Simulation summary

crystal & space group & case & method & result & measured \\
\hline
Sc$_{2}$OsSn & Fm$\bar{3}$m & - & DFT (r2SCAN) & magnetization M 0.00 μB per atom & - \\
MgGa$_{2}$SiN$_{4}$ & Pmn2$_{1}$ & temperature: 300, carriers: electrons, doping: 19 & DFT (r2SCAN) & n-type power factor anisotropy at 300 K (AMSET, best-axis peak over worst-axis value at the same doping) 1.1; maximum n-type thermoelectric figure of merit at 300 K for an assumed κ$_{L}$ 0.16; electron deformation potential 6.2 eV; ion-clamped dielectric constant passed to AMSET 4.7; ε$_{s}$ (AMSET input) 9.0; effective energy of the polar optical phonons 89 meV & - \\
CuNiS$_{2}$ & P3m1 & - & r²SCAN+rVV10 & bulk modulus 102 GPa & - \\
w-AlN & - & - & DFT (r2SCAN) & lattice contribution to the thermal conductivity along a at 300 K (Boltzmann transport, r2SCAN functional) 349.62 W m-1 K-1; r2SCAN lattice thermal conductivity κ$_{L}$ in the b direction at 300 K from the phonon Boltzmann equation 349.62 W m-1 K-1; lattice thermal conductivity along [001] at 300 K obtained by solving the BTE with r2SCAN force constants 311.57 W m-1 K-1; cutoff MFP giving half of the total lattice thermal conductivity at 300 K by the BTE with the r2SCAN meta-GGA 273.1 nm; mean κ$_{lat}$ at 300 K with no phonon–isotope scattering (r2SCAN phonon BTE) 337.26 W m-1 K-1; 4ph scattering rate Γ$_{4ph}$ normalised by the total rate for heat-carrying modes at 300 K (BTE with r2SCAN force constants) 2.0 % & thermal conductivity 2.85 W/(cm K) (wurtzite, 300 K, highest measured value), thermal conductivity 260 W/(m K) (wurtzite) \\
antiperovskite Ce$_{3}$InC & - & - & r²SCAN+rVV10 & density 7.22 g cm⁻³; energy relative to the most stable decomposition products -87 meV per atom; cohesive energy (E$_{coh}$) 5.13 eV atom⁻¹; density of states at the Fermi energy 0.81 per eV per atom & - \\
Pr$_{2}$Tb$_{3}$Ga$_{4}$ & Pnma & - & r²SCAN+rVV10 & density 7.39 g cm⁻³; energy relative to the most stable decomposition products -11 meV per atom; density of states at the Fermi energy 0.85 per eV per atom & - \\
ScAsO$_{3}$ & R3m & - & DFT (r2SCAN) & high-frequency dielectric constant 3.75; lowest optical phonon frequency at Γ 181 1/cm; maximum phonon frequency ω$_{max}$ at Γ (with NAC) 765 1/cm; average frequency ω$_{avg}$ of the polar lattice vibrations 371 1/cm & - \\
MnFe8 & I4/mmm & (210) surface & DFT (r2SCAN) & surface energy 2.51 J/m² & - \\
α-cadmium(II) sulfate & No. 31 & - & a learned potential, harmonic, on a structure that the potential relaxed and DFT didn't & lowest Γ-point optical phonon frequency from a machine-learned potential (negative if imaginary) 67 1/cm; highest zone-centre mode wavenumber from an ML force field neglecting LO/TO splitting 1166 1/cm; lowest cell-doubling zone-boundary phonon frequency (MLIP, imaginary modes shown as negative) 39 1/cm; MLIP minimum phonon frequency ω$_{min}$ (negative if imaginary, otherwise 0) 0 1/cm; maximum phonon frequency (machine-learning potential) 1269 1/cm; mean phonon frequency ⟨ω⟩ (MLIP) 484 1/cm & - \\
Rb3SbSe4 & Pnma & - & r²SCAN+rVV10 & magnetization M 0.00 μB per atom & - \\
1T-TiS$_{2}$ & - & - & r²SCAN+rVV10 & cell volume per atom 19.3 A^3/atom & volume 19.14 Å³/atom (diffraction) \\
Ba2(O2)F2 & C2/m & - & hybrid DFT (HSE06) & computed minimum direct energy gap 5.03 eV & - \\
RbSeO$_{2}$F & Pnma & - & PBE0 & cell volume per atom 20.5 A^3/atom & - \\
In$_{4}$S$_{3}$ & Pnnm & - & r²SCAN+rVV10 & density 5.20 g cm⁻³; energy relative to the most stable decomposition products 21 meV per atom; cohesive energy (E$_{coh}$) 3.42 eV atom⁻¹ & - \\
TiRhAs(210) surface & Pnma & - & DFT (PBEsol) & surface energy 1.64 J/m² & - \\
Pd$_{5}$Ag$_{2}$Sb(112) surface & I4/mmm & - & DFT (r2SCAN) & work function 4.53 eV & - \\